formula  symmetry  case  theory  remark  volume [Å³ per atom]  expt.
C28H12F4N4O2S2  P-1  at 3 GPa  rVV10  doubtful: the cell isn't fully relaxed  10  C28H12F4N4O2S2 (P-1) at ambient pressure: volume = 11.58 Å³/atom (298 K, diffraction)
Ga3Zn4CuY2  P-4m2, tetragonal  -  DFT-HSE06  -  18  -
CsPbF3  R3c  -  DFT (LDA)  -  20  volume = 21.84 Å³/atom (diffraction)
V2LuLaO8  I-4m2, tetragonal  (100)-plane biaxial strain: -1.6%  DFT-r2SCAN  -  14  -
manganese tetraboride (MnB4)  Immm, orthorhombic  (001)-plane biaxial strain: +1%  PET-OMat-S (machine-learned potential)  -  7  unstrained MnB4 (C2/m): volume = 7.33 Å³/atom (diffraction)
W3Ge  Pm-3n, cubic  -  DFT-PBEsol  -  15  -
Al3GaP2Sb2  Cm, monoclinic  (001)-plane biaxial strain: +2%  DFT-HSE06  -  25  -
Pd20Gd3P6  Fm-3m, cubic  -  PBE+U  -  16  -
antiperovskite tetracobalt nitride  -  -  MACE-MPA-0 (machine-learned potential)  -  10  -
La2RhIn8  P4/mmm  -  DFT-r2SCAN  -  25  volume = 24.77 Å³/atom (293 K, diffraction)
AgCuBa4Sb2O8  I4/mmm, tetragonal  -  DFT-PBEsol  -  18  -
Sn4ZnPt3La2  P-4m2, tetragonal  (001)-plane biaxial strain: -1.5%  DFT-r2SCAN  -  23  -
chlorine azide (N3Cl)  Cmc2_1, orthorhombic  at a pressure of 4 GPa  vdW-DF  -  15  -
MoSSe  Pm  -  rev-vdW-DF2  -  19  -
Sn2NbTa3O12  P1, triclinic  -  DFT-HSE06  -  13  -
NiHfSi3  Cmmm, orthorhombic  -  vdW-DF3-opt2  -  15  -
V2U  Fd-3m, cubic  -  PBEsol+SOC  -  16  -
1T-NbS2  P-3m1  -  DFT (LDA)  -  18  -
Zr6Ge2N  P-31m, trigonal  (11-20)-plane biaxial strain: +2%  DFT-HSE06  -  21  -
ScBiCl6  R-3, rhombohedral  -  PET-OMat-S+D3(BJ) (machine-learned potential)  -  26  -
Pd8Mn  I4/mmm, tetragonal  (110)-plane biaxial strain: -1%  DFT-PBEsol  -  14  -
nickel titanium (TiNi)  R-3m, rhombohedral  -  DFT-r2SCAN  -  14  TiNi (P21/m): volume = 13.70 Å³/atom (diffraction)
Mo2W3Ta3  Immm, orthorhombic  uniaxial strain ε = -1.2% along [001]  DFT-HSE06  -  16  -
Nb2Si3C5  I-4m2, tetragonal  -  DFT-PBEsol  -  12  -
GaTa2Cl6  C2/m, monoclinic  (001)-plane biaxial strain: -1.5%  r²SCAN+rVV10  -  23  -
Pt2Fe2V  C2/m, monoclinic  -  DFT-PBEsol  doubtful  13  -
Ir4TiGe3  I4/mmm, tetragonal  -  DFT-r2SCAN  -  15  -
TiWCo9Cu  R3m  +0.75% uniaxial strain along [1-100]  DFT-r2SCAN  doubtful  11  -
Zr4GeC2Se  P-6m2, hexagonal  -  vdW-DF3-opt2  -  16  -
Cu3Ag2  R-3m, rhombohedral  -  AM05  -  14  -
NiNa2S2  Ibam, orthorhombic  -  PET-OMat-S (machine-learned potential)  not the ground state  20  -
MoPd4Ag  Pmmm  -1.2% biaxial strain in the (010) plane  PET-OMAD-S (machine-learned potential)  -  15  -